Crystal; Space group; Case; lab value; Functional; Remark; Result
LaRhNiZn; R3m; -; -; r²SCAN; -; "unit-cell parameter a 4.308 Å; lattice constant c 14.31 Å; density 7.923 g/cm3; average distance from each atom to its closest neighbor 2.565 Å"
VRuAs; F-43m; -; -; r²SCAN; -; "unit-cell parameter a 5.750 Å; density 7.930 g/cm3; average distance from each atom to its closest neighbor 2.490 Å"
monoclinic Sr₂PbSnO₆; P2₁/c; at 12 GPa; -; HSE06; -; "unit-cell parameter a 5.647 Å; b lattice parameter 5.713 Å; lattice constant c 9.797 Å; density 7.672 g/cm3; average distance from each atom to its closest neighbor 2.113 Å; distance from tin to the closest atom in its first coordination shell 2.022 Å"
rhombohedral CsNa₂BiBr₆; R3; -; -; r²SCAN; -; "unit-cell parameter a 7.667 Å; lattice constant c 20.92 Å; density 4.058 g/cm3; average distance from each atom to its closest neighbor 2.963 Å; distance from sodium to the closest atom in its first coordination shell 2.941 Å; longest center-to-vertex distance in the Na coordination polyhedron 3.074 Å"
CdInGaSe2Te2; C2; -; -; r²SCAN; -; "unit-cell parameter a 8.574 Å; b lattice parameter 11.46 Å; lattice constant c 6.158 Å; density 5.352 g/cm3; average distance from each atom to its closest neighbor 2.550 Å; β angle of the conventional unit cell 133.3 °"
orthorhombic MgAg₃; Pmmm; -; -; r²SCAN; -; "unit-cell parameter a 3.090 Å; b lattice parameter 3.899 Å; lattice constant c 5.846 Å; density 8.204 g/cm3; average distance from each atom to its closest neighbor 2.885 Å"
tetragonal Ca₃AlN₃; P4/mmm; +1% axial strain in the [001] direction; unstrained Ca3AlN3 (monoclinic, P21/c): density = 2.993 g/cm³ (single crystal, calculated from X-ray cell); r²SCAN; -; "unit-cell parameter a 3.537 Å; lattice constant c 9.110 Å; density 2.757 g/cm3; average distance from each atom to its closest neighbor 2.100 Å; distance from nitrogen to the closest atom in its first coordination shell 1.749 Å; longest center-to-vertex distance in the N coordination polyhedron 2.501 Å"
trigonal W₂Al; P3̄m1; -; -; r²SCAN; -; "unit-cell parameter a 4.438 Å; lattice constant c 2.724 Å; density 14.11 g/cm3; average distance from each atom to its closest neighbor 2.683 Å"
monoclinic CuNbO₃; C2/m; under biaxial strain of -2% in the (001) plane; CuNbO3 (C2/m): a = 9.499, b = 8.439, c = 6.768 Å (powder X-ray diffraction, on the paper's own axes); HSE06; -; "unit-cell parameter a 9.369 Å; b lattice parameter 8.378 Å; lattice constant c 6.927 Å; density 4.996 g/cm3; average distance from each atom to its closest neighbor 1.837 Å; distance from niobium to the closest atom in its first coordination shell 1.778 Å"
27R-SiC; -; under biaxial strain of +1.6% in the (0001) plane; unstrained SiC (27R, R3m): a = 3.073, c = 67.86 Å, density = 3.21 g/cm³; r²SCAN; -; "unit-cell parameter a 3.127 Å; lattice constant c 67.81 Å; density 3.130 g/cm3; average distance from each atom to its closest neighbor 1.894 Å; distance from silicon to the closest atom in its first coordination shell 1.891 Å; longest center-to-vertex distance in the Si coordination polyhedron 1.910 Å"
tetragonal WIr₂In; P4/mmm; -; -; PBEsol; -; "unit-cell parameter a 2.854 Å; lattice constant c 7.669 Å; density 18.15 g/cm3; average distance from each atom to its closest neighbor 2.740 Å"
rhombohedral CaMgAsCl; R3̄m; at 6 GPa; -; HSE06+D3; -; "unit-cell parameter a 4.222 Å; lattice constant c 33.42 Å; density 3.374 g/cm3; average distance from each atom to its closest neighbor 2.627 Å; distance from calcium to the closest atom in its first coordination shell 2.685 Å; longest center-to-vertex distance in the Ca coordination polyhedron 2.982 Å"
tetragonal Ba₂HfS₂Se₂; I4/mmm; under biaxial strain of +1.2% in the (001) plane; -; HSE06; -; "unit-cell parameter a 5.019 Å; lattice constant c 16.30 Å; density 5.460 g/cm3; average distance from each atom to its closest neighbor 2.761 Å; distance from sulfur to the closest atom in its first coordination shell 2.510 Å; longest center-to-vertex distance in the S coordination polyhedron 2.510 Å"
tetragonal AlBAs₂; P4̄m2; under biaxial strain of -1.5% in the (001) plane; -; HSE06; -; "unit-cell parameter a 3.598 Å; lattice constant c 10.87 Å; density 4.430 g/cm3; average distance from each atom to its closest neighbor 2.225 Å; distance from boron to the closest atom in its first coordination shell 2.135 Å; longest center-to-vertex distance in the B coordination polyhedron 2.137 Å"
Cs2SiS3; C2/m; -; -; r²SCAN; -; "unit-cell parameter a 13.80 Å; b lattice parameter 7.211 Å; lattice constant c 10.00 Å; density 3.199 g/cm3; average distance from each atom to its closest neighbor 2.572 Å; β angle of the conventional unit cell 125.5 °"
Ca3CdO4; Pmmm; -1% biaxial strain in the (001) plane; -; r²SCAN; -; "unit-cell parameter a 3.347 Å; b lattice parameter 4.726 Å; lattice constant c 6.761 Å; density 4.605 g/cm3; average distance from each atom to its closest neighbor 2.363 Å; distance from oxygen to the closest atom in its first coordination shell 2.362 Å"
monoclinic Ba₂Bi₂O₂S₃; C2/m; under biaxial strain of -0.75% in the (100) plane; -; r²SCAN; -; "unit-cell parameter a 13.73 Å; b lattice parameter 4.050 Å; lattice constant c 9.765 Å; density 6.120 g/cm3; average distance from each atom to its closest neighbor 2.438 Å; distance from oxygen to the closest atom in its first coordination shell 2.065 Å"
tetragonal MgPb₂S₂Se; I4/mmm; at 8 GPa; -; PBEsol; -; "unit-cell parameter a 3.946 Å; lattice constant c 16.64 Å; density 7.457 g/cm3; average distance from each atom to its closest neighbor 2.645 Å; distance from magnesium to the closest atom in its first coordination shell 2.487 Å; longest center-to-vertex distance in the Mg coordination polyhedron 2.790 Å"
FeB-type TiSi; Pnma; -; a = 6.55, b = 3.64, c = 4.99 Å (published cell of synthetic TiSi, on the paper's own axes), density = 4.34 g/cm³ (FeB type); r²SCAN; -; "unit-cell parameter a 6.504 Å; b lattice parameter 3.635 Å; lattice constant c 4.987 Å; density 4.279 g/cm3; average distance from each atom to its closest neighbor 2.476 Å; distance from silicon to the closest atom in its first coordination shell 2.390 Å"
monoclinic Zr₃S₃SeTe₂; Cm; under biaxial strain of -3% in the (001) plane; -; r²SCAN+D3(BJ); -; "unit-cell parameter a 6.199 Å; b lattice parameter 10.73 Å; lattice constant c 7.027 Å; density 5.163 g/cm3; average distance from each atom to its closest neighbor 2.624 Å; distance from zirconium to the closest atom in its first coordination shell 2.520 Å"
rhombohedral Er₂BiTe; R3̄m; at 4.5 GPa; -; PBEsol; -; "unit-cell parameter a 4.291 Å; lattice constant c 21.05 Å; density 9.960 g/cm3; average distance from each atom to its closest neighbor 3.033 Å; distance from erbium to the closest atom in its first coordination shell 3.030 Å; longest center-to-vertex distance in the Er coordination polyhedron 3.041 Å"
N; C2221; at 1 GPa; -; HSE06+D3; doubtful: two programs disagree under rVV10; "unit-cell parameter a 3.882 Å; lattice constant c 6.324 Å; distance from nitrogen to the closest atom in its first coordination shell 1.102 Å; longest center-to-vertex distance in the N coordination polyhedron 1.102 Å; change in cell volume -13.96 %"
orthorhombic Ta₂O₅; Cmmm; at 3 GPa; Ta2O5 (phase not stated) at ambient pressure: density = 8.2 g/cm³ (given as specific gravity); HSE06; -; "unit-cell parameter a 3.818 Å; b lattice parameter 12.96 Å; lattice constant c 3.837 Å; density 7.727 g/cm3; average distance from each atom to its closest neighbor 1.923 Å; distance from tantalum to the closest atom in its first coordination shell 1.889 Å"
tetragonal ordered Si₀.₅Ge₀.₁Sn₀.₄; I4̄m2; at 4 GPa; -; r²SCAN; -; "unit-cell parameter a 4.113 Å; lattice constant c 29.16 Å; density 4.632 g/cm3; average distance from each atom to its closest neighbor 2.509 Å"